Simulation summary

Q: What does HSE12 give for an I dopant on a S site (site 2 of 2) in tetragonal BaLaMn$_2$S$_5$ (No. 123) (1 out of 20) (remark: not the ground state)?
A: The net spin magnetic moment per cell is 37 μ_B and the largest local spin magnetic moment μ$_{spin}$ is 4.352 μ_B.

Task: estimate the rVV10 result for a sheet of CuRuBr6 (C2/m) (1 layer).
Answer: magnetic moment per atom 0.36 μB/atom

Task: estimate the r2SCAN+SOC result for the (11-20) surface of LaAu2ZnAl2 (P-3m1) (6.6 Å film) (remark: doubtful: it includes the strain energy of another functional's geometry).
Answer: surface energy γ 1.14 J/m^2

Task: estimate the mBEEF result for a Ca dopant on a Mg site (site 3 of 3) in monoclinic Mg$_5$In (No. 12) (1 out of 45) (remark: doubtful).
Answer: density of states within about 0.4 eV of the Fermi energy 0.394 states/eV per atom

Task: estimate the PBEsol result for the (110) surface of Y4HfN5 (I4/m) (21.3 Å film).
Answer: density of states within about 0.2 eV of the Fermi energy 0.162 states/eV per atom

Task: estimate the EAM (force field) result for monoclinic Cu$_{12}$Al$_3$Ag (No. 12) (remark: doubtful: it relaxed to a cell whose proportions differ from the given one's by over 8%).
Answer: volume 13.3 Å3/atom

Q: What does PET-MAD-S 1.6 (machine-learned potential) give for a neutral vacancy on the Se sublattice (site 3 of 4) in orthorhombic TaNb$_2$MoSe$_8$ (No. 25) (24-atom supercell, referenced to the pure elements) (remark: doubtful: it includes the strain energy of another functional's geometry)?
A: The formation enthalpy is 2.61 eV.

Q: What does EAM (force field) give for MoCo2 (P63/mmc) (remark: without LO-TO splitting)?
A: The highest Γ-point phonon frequency is 403 cm^-1.

Task: estimate the r2SCAN result for a (100)-oriented surface of tetragonal MnAuZn$_2$ (No. 119) (slab thickness = 6.0 Å).
Answer: work function φ 4.30 eV

Q: What does PBEsol+D3(BJ) give for a neutral Se-on-Te antisite defect in rhombohedral ordered InTe$_{0.5}$Se$_{0.5}$ (No. 166) (28-atom supercell, referenced to the pure elements) (remark: doubtful: it includes the strain energy of another functional's geometry)?
A: The formation enthalpy is -0.09 eV.

Task: estimate the HSE12s result for tetragonal Au$_2$PdSn (No. 119).
Answer: calculated E$_g$ 0.00 eV

Task: estimate the HSEsol+SOC result for a (100)-oriented surface of monoclinic cesium tetrafluoroarsenate(III) (No. 5) (slab thickness = 19.0 Å).
Answer: calculated lowest direct bandgap 6.283 eV

Task: estimate the MACE-MPA-0 (machine-learned potential) result for monoclinic BaPt$_2$Sb$_2$ (No. 12).
Answer: volume 25.0 Å3/atom

Task: estimate the PBEsol result for a Pd dopant on a Bi site (5-fold site) in HP-bismuth oxide (6.25% Pd-doped) (remark: doubtful).
Answer: calculated width of the largest electronic gap close to E$_F$ 0.441 eV
In the lab, undoped Bi2O3 (δ) shows a band gap of 2.75 eV (indirect).

Task: estimate the r2SCAN result for a P dopant on a Te site in rhombohedral KBiSTe (No. 160) (1 out of 7).
Answer: net spin magnetic moment per cell 0.997 μ_B and largest local spin magnetic moment μ$_{spin}$ 0.098 μ_B

Task: estimate the PET-MAD-S 1.6 (machine-learned potential) result for CsZnBr3 (C2/m).
Answer: heat of formation -1.62 eV/atom

Task: estimate the PBEsol+DMFT result for Hf2ZrCr2N5 (R-3m).
Answer: max. long-lived d moment (PM state) 2.721 μ_B and largest equal-time local magnetic moment of any d shell 2.992 μ_B

Task: estimate the PBEsol result for a (001)-oriented surface of orthorhombic Hf$_2$Au$_8$Zn (No. 71) (slab thickness = 12.7 Å).
Answer: density of states within about 0.2 eV of the Fermi energy 0.388 states/eV per atom

Task: estimate the PET-OMat-S (machine-learned potential) result for a (110)-oriented surface of tetragonal V$_5$MoMn$_4$ (No. 123) (slab thickness = 8.1 Å).
Answer: surface energy γ 2.79 J/m^2

Q: What does HSE06 give for a neutral vacancy on the Pd sublattice (site 1 of 2) in orthorhombic Nb$_{12}$Pd$_3$In (No. 47) (32 atoms per supercell)?
A: The density of states within about 0.4 eV of the Fermi energy is 0.839 states/eV per atom.

Task: estimate the LDA result for tetragonal manganese(II) nitride (No. 139) (remark: not the ground state).
Answer: density of states within about 0.4 eV of the Fermi energy 0.913 states/eV per atom, spin polarization near E$_F$ -3.33 % and largest local spin magnetic moment μ$_{spin}$ 2.322 μ_B
In experiments on it, the ordered moment is 3.4 μB (for Mn, 11 K, neutron powder diffraction).

Q: What does revTPSS give for Ir3Ni3GeSi5 (Pmm2)?
A: The density of states within about 0.4 eV of the Fermi energy is 0.311 states/eV per atom.

Q: What does PET-OMat-S+D3(BJ) (machine-learned potential) give for Ca substituting for K in Rb2KNbO4 (I-42m) (1 in 4)?
A: The substitutional energy is -0.81 eV.

Task: estimate the LDA result for LiLuS2 (I41/amd).
Answer: heat of formation -1.97 eV/atom